Simulation summary

Q: What does SevenNet-0 (machine-learned potential) give for In2AlGaO6 (R3, #146) (-1% (0001) biaxial strain)?
A: The energy relative to the unstrained cell is 2.543 meV/atom and the mean in-plane stress, positive in tension is -3.706 GPa.

Task: estimate the rigid-ion Morse (force field) result for Zr2TiGeO8 (Cm, #8) (+3% (100) biaxial strain).
Answer: energy relative to the unstrained cell 19.93 meV/atom and mean in-plane stress, positive in tension 7.694 GPa

Q: What does PBEsol give for InS (Pnnm) (started as Pnnm)?
A: The volume is 22.9 Å³/atom.
As measured, InS (Pnnm) has a volume of 23.29 Å³/atom (diffraction).

Q: What does PW91 give for FeCoMnNi (Pmmm, #47) (same cell size and shape as FeCoPtNi)?
A: The magnetic moment is 2.04 μB/atom.
As measured, unstrained FeCoMnNi (fcc, Fm-3m) has a saturation moment per atom of 0.19 μB (as-cast, not at 0 K).